Computed values

Compound	Space group	Case	Method	Remark	Result	expt.
CsSbF4	C2	(100) facet, t_film = 3.8 Å	DFT-HSE06	-	calculated smallest direct gap 5.889 eV	-
potassium lithium copper bromide (KLiCu2Br4)	I222	-	HSE12s	-	calculated smallest direct gap 4.605 eV	-
B2CS	I-42d	(110) facet, t_film = 10.2 Å	DFT-HSE06	-	calculated smallest direct gap 1.966 eV	-
K2HOBr	P21/m	-	HISS	-	calculated smallest direct gap 5.799 eV	-
4H-SiC	P63mc	(10-10) facet, 10.7-Å-thick slab passivated with hydrogen	DFT-HSE06	-	calculated smallest direct gap 3.617 eV	bulk SiC (3C, F-43m): smallest direct gap 6.0 eV (298 K)
KO3I	P21/m	(100) facet, t_film = 8.3 Å	DFT-PBEsol	-	calculated smallest direct gap 3.614 eV	bulk KO3I (P1): optical gap 4.02 eV (single crystal, 298 K, optical absorption edge)
indium aluminum chloride (InAlCl6)	C2	atomically thin sheet, N = 4 layers	HSE06+D3	-	calculated smallest direct gap 5.425 eV	-
CuGaOS	P21/c	(001) facet, t_film = 5.9 Å	HLE16	-	calculated smallest direct gap 3.091 eV	-
magnesium copper indium sulfide (Mg2CuInS4)	I-42m	(100) facet, t_film = 14.0 Å	PBEsol+D3(BJ)	-	calculated smallest direct gap 1.308 eV	-
rubidium indium iodide (RbIn4I5)	I4/m	(110) facet, t_film = 7.7 Å	DFT-HSE06	-	calculated smallest direct gap 3.117 eV	-
mercury bismuth arsenide (HgBiAs)	R3m	(11-20) facet, t_film = 8.0 Å	SG4	-	calculated smallest direct gap 0.781 eV	-
B2NP	Pmn21	(100) facet, t_film = 7.2 Å	GW (G0W0 from PBEsol)	-	calculated smallest direct gap 3.416 eV	-
InSb2Se	P-1	-	sX-LDA	-	calculated smallest direct gap 0.941 eV	-
Zn5SeTe4	Cm	(010) facet, t_film = 4.2 Å	BEEF-vdW	-	calculated smallest direct gap 2.309 eV	-
zirconium tin selenide (ZrSnSe4)	Pmn21	atomically thin sheet, N = 2 layers	HSE06+D3(BJ)	doubtful	calculated smallest direct gap 0.856 eV	-
YbCeSe3	Cmcm	(110) surface, 3.8 Å film	DFT-HSE06	-	calculated smallest direct gap 0.820 eV	-
strontium thorium bromide (SrThBr6)	Pmma	atomically thin sheet, 1-layer-thick film	HISS	-	calculated smallest direct gap 4.302 eV; hole mass (harmonic mean over directions) 0.919 m_e	-
Pb3SeTe2	Immm	(001) facet, t_film = 13.4 Å	DFT-HSE06	-	calculated smallest direct gap 1.031 eV	-
Sr5SSe4	I4/mmm	-	HISS	-	calculated smallest direct gap 3.539 eV; hole mass (harmonic mean over directions) 0.480 m_e	-
Al3B2As5	R3m	(11-20) facet, t_film = 3.7 Å	DFT-HSE06	-	calculated smallest direct gap 1.799 eV	-
sodium lithium cobalt hydride (Na2LiCoH6)	Fm-3m	(110) facet, t_film = 7.4 Å	DFT-HSE06	-	calculated smallest direct gap 4.085 eV	-
magnesium cadmium telluride (Mg2Cd3Te5)	Imm2	(100) facet, t_film = 9.2 Å	WC	-	calculated smallest direct gap 1.975 eV	Cd0.6Mg0.4Te (alloy, F-43m): band gap 2.35 eV (film, 5 K)
Pb4Cd2Se5Te	P-3m1	(10-10) facet, t_film = 3.7 Å	DFT-r2SCAN	-	calculated smallest direct gap 1.361 eV	-
gold aluminum sulfide (AuAlS2)	C2/c	(001) facet, t_film = 11.7 Å	rev-vdW-DF2	-	calculated smallest direct gap 1.851 eV	-